[HSE06+D3(BJ)] ordered Ge₀.₅Sn₀.₅I₂, two-dimensional structure, biaxial in-plane strain ε = -0.75%: electron affinity χ = 3.71 eV
[DFT (LDA)] Bi₂MnAlO₆ (I4/m, no. 87): net magnetization = 0.39 Bohr magnetons per atom
[DFT-PBEsol] Ir3Ge7-type Mo₃Sb₇, +0.5% uniaxial deformation along [111]: density of electronic states g(E) within roughly 0.4 eV on either side of the Fermi level = 0.839 states/eV per atom, strain energy per atom = 0.279 meV atom⁻¹, uniaxial stress (+ tensile, − compressive) = 0.865 GPa
[DFT-PBE] Sc2YN3 (Immm) (remark: doubtful): minimum optical phonon frequency ω_min at the Γ point (imaginary modes negative) = 119.6 1/cm
[r²SCAN+D3(BJ)] ordered SnS₀.₂₅Se₁.₇₅ (Pm, no. 6): average volume per atom = 25.9 A^3/atom
[DFT-r2SCAN] CaGa₂ (Fd3̄m, no. 227): minimum optical phonon frequency ω_min at the Γ point (imaginary modes negative) = 99.52 1/cm
[DFT-PBEsol] MgNb3 (Pm-3n), -1% biaxial strain in the (001) plane: density of electronic states g(E) within roughly 0.2 eV on either side of the Fermi level = 1.394 states/eV per atom, strain energy per atom = 0.494 meV atom⁻¹, mean in-plane stress (negative in compression) = -0.746 GPa
[PBE0@PBE] ordered Ge₀.₅Si₂.₅N₄ (Pm, no. 6), +3% uniaxial deformation along [010]: calculated minimum direct band gap = 6.018 eV
[DFT-PBEsol] Ta₃V₃GaGe (R3, no. 146), under an applied pressure of 5 GPa: average volume per atom = 14.7 A^3/atom
[DFT-PBE] η-AuSn₄ (Ccce, no. 68) (remark: doubtful: it includes the strain energy of another functional's geometry): formation energy per atom = -0.06 eV per atom [experimental value: AuSn4 (Aea2): formation enthalpy = -39.5 kJ/mol (by solution calorimetry)]
[MACE-MPA-0 (machine-learned potential)] Zr2Fe2AsI (R3m): K_0 = 139 GPa
[DFT-PBE] IrCo (R3̄m, no. 166), -2.4% biaxial strain in (112̄0), no Poisson relaxation: calculated bandgap = 0.00 eV
[DFT-PBE] CsKH₆PbO₆ (R3, no. 146): formation energy per atom = -1.15 eV per atom
[DFT-r2SCAN] In₂GaAlSb₄ (P4̄m2, no. 115), +2% uniaxial deformation along [001]: strain energy per atom = 2.054 meV atom⁻¹, uniaxial stress (+ tensile, − compressive) = 1.047 GPa
[LDA+SOC] HfTe₂ (P3̄m1, no. 164), -4.5% uniaxial deformation along [11̄00]: density of electronic states g(E) within roughly 0.2 eV on either side of the Fermi level = 0.352 states/eV per atom, mean Fermi velocity ⟨v_F⟩ = 5.232 10⁵ m/s
[PBE+D4] CuO (P6₃mc, no. 186) (remark: doubtful): net magnetization = 0.11 Bohr magnetons per atom